Computed values

When Ba₄Ge₂N₄Br₂ICl (space group P1) is calculated with MACE-MPA-0 (machine-learned potential), the cell volume per atom is 29 Å^3/atom.

When InGa₆P₇ (space group I-4m2) (+2% biaxial strain in the (110) plane) is calculated with PET-OMat-S (machine-learned potential), the cell volume per atom is 22 Å^3/atom.

When Pb₂TiO₄ (space group I4/mmm) (at 3 GPa) is calculated with SevenNet-l3i5 (machine-learned potential), the cell volume per atom is 14 Å^3/atom.

When ZrSn (space group Cmcm) is calculated with r²SCAN, the cell volume per atom is 23 Å^3/atom.

When Ag₂Bi₂O₂SSe (space group P4mm) is calculated with rev-vdW-DF2, the cell volume per atom is 18 Å^3/atom.

We ran PBEsol on In₂SnBr₂I₄ (space group C2/m) and found that its cell volume per atom is 36 Å^3/atom.

We ran SCAN on Ba₃In₂O₆ (space group I4/mmm) and found that its cell volume per atom is 17 Å^3/atom. When it is measured, the volume is 17.33 Å³/atom (diffraction).

We ran TM on barium magnesium tungstate (space group P4/mmm) (P4/mmm order with 33% unlike pairs) and found that its cell volume per atom is 14 Å^3/atom. When Ba2MgWO6 (Fm-3m) is measured, the volume is 13.32 Å³/atom (diffraction).

When ErAgTe2 (space group P-421m) (at 1 GPa) is calculated with HSE06, the cell volume per atom is 29 Å^3/atom.

We ran HSE06 on NaLiZnO₂ (space group P3m1) and found that its cell volume per atom is 11 Å^3/atom.

When Ga5PAs4 (space group Imm2) is calculated with GFN1-xTB (tight binding), the cell volume per atom is 24 Å^3/atom.

We ran r²SCAN on Lu₃Ru₂Al (space group P4/mmm) (-2.4% biaxial strain in the (001) plane) and found that its cell volume per atom is 19 Å^3/atom.

When Cu2SnTe3 (space group Imm2) is calculated with HSE12s, the cell volume per atom is 29 Å^3/atom.

We ran r2SCAN+D3(BJ) on Sn₃S₂Te₄ (space group P3m1) and found that its cell volume per atom is 29 Å^3/atom.

When C12H10P2Te2 (space group P1) (at 4 GPa) is calculated with rVV10, the cell volume per atom is 11 Å^3/atom.

We ran PET-OMAD-S (machine-learned potential) on Au₄Ag₂In₃ (space group C2/m) and found that its cell volume per atom is 19 Å^3/atom.